Computed values

hexagonal yttrium indium nitride Y$_4$InN$_3$ [P6$_3$/mmc]
functional: r2SCAN meta-GGA
calculated bandgap energy: 0.00 eV

hexagonal ruthenium trioxide (RuO$_3$) [P6$_3$22], (10$\bar{1}$0) surface
functional: r2SCAN meta-GGA
work function φ: 7.03 eV

tetragonal lanthanum zinc oxide La$_2$ZnO$_2$ [I4/mmm]
functional: r2SCAN meta-GGA
shear modulus μ: 22 GPa
Young's modulus: 58 GPa

orthorhombic bismuth indium oxide BiInO$_4$ [Cmmm]
functional: a search for hops corrected in HSE06 (with a learned potential, which alone relaxed some or all structures)
remark: here with no correction for the supercell's size
HSE06 hybrid-functional 3D percolation barrier for oxygen vacancy hopping: 1.23 eV

rhombohedral ordered Mg$_{0.0625}$Hg$_{0.5}$Zn$_{0.4375}$O [R$\bar{3}$m]
functional: r2SCANh
mean atomic volume: 13.4 Å3/atom

monoclinic barium silver sulfide Ba$_3$Ag$_2$S$_4$ [C2/m]
functional: HSE06 with spin-orbit coupling where it matters, averaged at 300 K, over all directions
⟨m$_h$*⟩ (HSE06): 1.18 m₀

orthorhombic strontium copper silicide Sr$_2$CuSi$_3$ [Fmmm], (012) surface
functional: r2SCAN meta-GGA
surface energy per unit area: 0.95 J/m^2

trigonal dititanium carbide [R$\bar{3}$m]
functional: r2SCAN meta-GGA
ρ$_{calc}$: 4.52 g cm⁻³
E$_{coh}$: 6.39 eV per atom
D(E$_F$): 0.671 per eV per atom

triclinic (C$_6$H$_{13}$N$_2$)(H$_2$AsO$_4$)·H$_2$O [P$\bar{1}$]
functional: r2SCAN+rVV10
mean atomic volume: 8.0 Å3/atom
experimental value: volume 8.40 Å³/atom (120 K, diffraction)

chalcopyrite magnesium silicon arsenide [I$\bar{4}$2d], (110) surface
functional: the study of adsorption in HSE06+D4 (starting from r2SCAN+rVV10's structures)
HSE06-D4 E$_{ad}$ of C: 3.27 eV

rock-salt zirconium monocarbide, (100) surface
functional: r2SCAN meta-GGA
remark: on (100), N next to Zr, H to C
E$_{FS}$(NH$_3$ dissociation, adjacent fragments, r²SCAN): -0.40 eV

trigonal cobalt gallium germanide Co$_2$Ga$_2$Ge [P$\bar{3}$m1], (02$\bar{2}$1) surface, spin-paired calculation
functional: r2SCAN meta-GGA
surface energy per unit area: 1.53 J/m^2

monoclinic ordered AgInTe$_{0.5}$Se$_{1.5}$ [C2], (001) surface
functional: r2SCAN meta-GGA
surface energy per unit area: 0.31 J/m^2

V5C2 [C2/m], (150) surface
functional: r2SCAN meta-GGA
surface energy per unit area: 3.18 J/m^2

Li16Mn7SiTe8O48 [R3]
functional: r2SCAN+U
total magnetic moment per atom: 0.26 μB/atom

orthorhombic barium iron oxide Ba$_2$Fe$_6$O$_{11}$ [Pnnm], oxygen self-interstitial
functional: r2SCAN+U
binding energy of an extra oxygen atom to the host lattice: -0.68 eV
relaxation volume of one O interstitial: 6.6 Å³
net cell magnetic moment change ΔM for one added O atom: 0.00 Bohr magnetons
magnitude of the volume change on inserting one O atom: 6.57 Å³

monoclinic magnesium cobalt oxide MgCoO$_2$ [P2$_1$/m]
functional: r2SCAN+U+rVV10
B$_0$: 183 GPa

RaPt5Si12 [C2/m]
functional: r2SCAN meta-GGA
shear modulus μ: 71 GPa
Young's modulus: 182 GPa

HfZrN [Pmn21], (111) surface
functional: r2SCAN meta-GGA
surface energy per unit area: 2.13 J/m^2

orthorhombic iron cobalt boride FeCoB [Fmmm]
functional: r2SCAN meta-GGA
ρ$_{calc}$: 7.87 g cm⁻³
formation energy ΔE$_{cp}$ relative to the most competing phases: 45 meV atom⁻¹
E$_{coh}$: 5.41 eV per atom
D(E$_F$): 0.51 per eV per atom

monoclinic strontium titanium oxide SrTi$_2$O$_5$ [C2]
functional: r2SCAN meta-GGA
B$_0$: 137 GPa

Ti2CN [P4/mmm], dilute Sr solute
functional: r2SCAN meta-GGA
Sr solution enthalpy: 3.72 eV
solution energy of Sr at the solubility limit: 4.32 eV
misfit volume of Sr: 13.6 Å³

WAlSi [P3212]
functional: DFT-LDA
ρ$_{calc}$: 9.56 g cm⁻³
formation energy ΔE$_{cp}$ relative to the most competing phases: -3 meV atom⁻¹
D(E$_F$): 0.51 per eV per atom

trigonal lanthanum tin iodide La$_4$Sn$_2$I$_3$ [P$\bar{3}$m1]
functional: optB86b-vdW
mean atomic volume: 37.4 Å3/atom